At the GGA-PBE level, AuCuSn2 (space group R3) (+1% biaxial strain parallel to (0001)) shows a calculated electronic band gap of 0.00 eV.
According to HSE06@PBE, HfSiC2 (space group R3m) (+0.75% biaxial strain parallel to (0001)) has a calculated electronic band gap of 2.09 eV.
When SiO2 (P42/mnm) is measured, the optical gap is 8.75 eV (single crystal, 290 K, optical absorption threshold). According to GW (G0W0 from PBE), stishovite (SiO2) (space group P42/mnm) has a calculated electronic band gap of 7.90 eV.
According to revPBE, LiInHf2O6 (space group Pmm2) (under 12 GPa pressure) has a calculated electronic band gap of 1.44 eV.
According to GGA-PBEsol, Sr2CaHf2O7 (space group I4mm) has a calculated electronic band gap of 3.61 eV.
At the optB88-vdW level, HfZrS3Se (space group P3m1) shows a calculated electronic band gap of 0.52 eV.
As measured, unstrained GaS (P63/mmc) has a band gap of 2.5 eV. At the TASK level, β-GaS (space group P63/mmc) (lattice parameters set to GaSe values) shows a calculated electronic band gap of 2.06 eV.
As measured, LaLuO3 (Pnma) has an optical gap of 5.6 eV (at an unstated temperature, on a single crystal). At the HSE03 level, LaLuO3 (space group P3m1) (+3% biaxial strain in the (0001) plane, other dimensions held) shows a calculated electronic band gap of 5.08 eV.
At the LDA level, Cs2HgCl4 (space group P21) (-1.6% biaxial strain in the (010) plane) shows a calculated electronic band gap of 2.81 eV.
At the HSEsol level, Ga3AlN3Sb (space group Pmm2) shows a calculated electronic band gap of 0.00 eV.
According to GW (G0W0 from PBE), CsPbIBr2 (space group P4/mmm) has a calculated electronic band gap of 1.95 eV.
When unstrained SrCl2 (Fm-3m) is measured, the band gap is 7.5 eV (Cl K and L2). According to PBE0@PBE, fluorite SrCl2 (space group Fm-3m) (on the lattice of BaCl2) has a calculated electronic band gap of 6.89 eV.
According to BLYP, HfMoCN (space group R3m) has a calculated electronic band gap of 0.00 eV.
According to GGA-PBE, BaCu (space group P63/mmc) ((11-20) in-plane biaxial strain of +3.6%, no out-of-plane cell relaxation) has a calculated electronic band gap of 0.00 eV.
At the HSE06@PBE level, BaPbO2 (space group Pma2) (uniaxial strain ∥ [100]: +1%) shows a calculated electronic band gap of 2.50 eV.
At the r²SCAN+rVV10 level, ZnCdPbO3 (space group P4mm) (lattice parameters set to ZnCdSnO3 values) shows a calculated electronic band gap of 0.00 eV.